Computed values

crystal & space group & system & theory & remark & result & lab value \\
\hline
K2SbNbO6 & P4/mmm & - & HSEsol & - & calculated band gap 1.94 eV & - \\
cubic Li2AgSn & Fm-3m, cubic & - & GGA-PBE & - & bulk modulus 42 GPa & - \\
orthorhombic ZrTi3O8 & C222, orthorhombic & (010) biaxial strain, ε = -1.5% & GGA-PBE & - & volume 12.3 Å³/atom & - \\
K2CuBiF6 & P4/mmm & - & GGA-PBEsol & - & lattice constant a 4.439 Å; lattice constant c 9.193 Å; density 4.259 g/cm³; mean distance to the nearest neighbour 2.326 Å & - \\
trigonal Ga4Te2SeS & P3m1, trigonal & - & PBE+D3(BJ) & - & lattice constant a 3.895 Å; lattice constant c 16.10 Å; density 5.063 g/cm³; mean distance to the nearest neighbour 2.495 Å & - \\
tetragonal Y2ScAlO6 & P4/mmm, tetragonal & - & HSE & - & calculated smallest direct gap 4.019 eV & - \\
orthorhombic Fe2MnPtNi4 & Pmm2, orthorhombic & - & GGA-PBEsol & not the ground state & density of states within about 0.2 eV of the Fermi level 0.984 states/eV per atom; spin polarisation near the Fermi level -33.03 %; largest spin moment on one atom 3.069 μB & - \\
Bi2InGaO6 & P-6m2 & - & SevenNet-0+D3(BJ) (machine-learned potential) & - & energy of formation -1.51 eV/atom & - \\
hexagonal TiC & P6_3/mmc, hexagonal & - & GGA-PBEsol & - & density of states within about 0.2 eV of the Fermi level 0.123 states/eV per atom & - \\
tetragonal KTi2CP & P4mm, tetragonal & - & r²SCAN & doubtful & density of states within about 0.2 eV of the Fermi level 0.174 states/eV per atom & - \\
tetragonal Au3La & P4/mmm, tetragonal & - & r²SCAN & - & elastic constant C13 75.76 GPa; elastic constant C33 102.2 GPa; elastic constant C44 11.07 GPa; Poisson's ratio (Hill average) 0.431; longitudinal speed of sound in a polycrystal 2.755 km/s; transverse speed of sound in a polycrystal 0.956 km/s & - \\
Sn4ZrGe3 & P3m1 & - & SevenNet-l3i5 (machine-learned potential) & - & lowest optical phonon at the zone centre (negative if imaginary) 19.66 cm⁻¹ & - \\
Zr3Al3C5 & P63/mmc & - & r²SCAN & - & lattice constant a 3.348 Å; lattice constant c 27.63 Å; density 5.135 g/cm³; mean distance to the nearest neighbour 2.143 Å; shortest distance from Zr to its first shell of neighbours 2.304 Å; longest distance from Zr to its first shell of neighbours 2.494 Å & a = 3.347, c = 27.642 Å (powder, X-ray diffraction), density 5.02 g/cm³ (ceramic) \\
TiSnS4 & - & atomically thin sheet, biaxial strain ε_∥ = -1.5% & GGA-PBE & - & lowest optical phonon at the zone centre (negative if imaginary) -128.2 cm⁻¹ & - \\
Hf2Ti2Si3Ge & Pm & +3.6% shear strain between [001] and [010] & PET-MAD-S 1.6 (machine-learned potential) & - & energy relative to the unstrained cell 8.121 meV/atom; shear stress 4.523 GPa & - \\
PtNiSi2 & Pmc21 & +2% biaxial strain in the (010) plane, other dimensions held & DFT-LDA & - & density of states within about 0.2 eV of the Fermi level 0.242 states/eV per atom; energy relative to the unstrained cell 13.79 meV/atom; mean in-plane stress, positive in tension 8.122 GPa & - \\
HfZr2S6 & - & atomically thin sheet, +0.75% in-plane uniaxial strain perpendicular to the shortest lattice vector & GGA-PBEsol & - & transverse strain in the plane -0.134 % & - \\
cubic PbTiO3 & Pm-3m & - & r²SCAN & - & bulk modulus 197 GPa & PbTiO3 (tetragonal perovskite, P4mm): bulk modulus 88 GPa (single crystal, Brillouin light scattering) \\
trigonal Cu2InAlO4 & P-3m1, trigonal & - & revPBE & - & volume 12.5 Å³/atom & - \\
hexagonal Hf6VSiC4 & P-6m2, hexagonal & - & GGA-PBEsol & - & energy of formation -0.71 eV/atom & - \\
rhombohedral Ta3Nb3Pb2 & R32, rhombohedral & - & PET-OMAD-S (machine-learned potential) & - & shear modulus (Hill average) 39.83 GPa; Young's modulus (Hill average) 110.3 GPa; elastic constant C11 210.6 GPa; elastic constant C12 126.7 GPa; elastic constant C13 142.2 GPa; elastic constant C33 191.2 GPa & - \\
Sn2GeSi3N8 & Pm & -2.4% uniaxial strain along [001] & HSE06@PBE & - & calculated smallest direct gap 3.261 eV & - \\
monoclinic ZrSnHf2Si2O12 & C2, monoclinic & -3% strain applied along the [010] axis & DFT-LDA & doubtful & hole mass (harmonic mean over directions) 3.066 m_e & - \\
monoclinic HfZrS2TeSe & Pm, monoclinic & biaxially strained by -3.6% in the (001) plane, cell otherwise fixed & optB88-vdW & - & calculated band gap 0.00 eV & - \\
nickeline (NiAs) & - & external pressure of 7.5 GPa & DFT-LDA & - & calculated band gap 0.00 eV & NiAs (niccolite, P63/mmc) at ambient pressure: band gap 0 eV (metallic, no gap) \\
rhombohedral Mg5S4Se & R3m, rhombohedral & - & r2SCAN+D4 & - & mean electron mass 0.27 m_e & - \\
tetragonal MgZnS2 & P-4m2, tetragonal & - & GGA-PBEsol & - & elastic constant C33 90.48 GPa; elastic constant C44 32.82 GPa; Poisson's ratio (Hill average) 0.341; longitudinal speed of sound in a polycrystal 5.708 km/s; transverse speed of sound in a polycrystal 2.806 km/s; elastic Debye temperature 340.9 K & - \\
tetragonal K2Fe2Zn4O7 & P4_2/mnm, tetragonal & - & r²SCAN & - & largest spin moment on one atom 3.520 μB & - \\
NiMnSb & I-4m2 & - & SevenNet-0 (machine-learned potential) & not the ground state & energy of formation -0.18 eV/atom & - \\
tetragonal Pb2HfZrO6 & P4/mmm, tetragonal & - & GGA-PBEsol & doubtful: the result may have an error that comes from the set-up or the analysis & mean electron mass 0.26 m_e & - \\
CoAuSn8 & C222 & - & SevenNet-0 (machine-learned potential) & without LO-TO splitting & top optical phonon 161 cm-1 & - \\
rhombohedral InBPAs & R3m, rhombohedral & - & GGA-PBE & - & volume 19.6 Å³/atom & - \\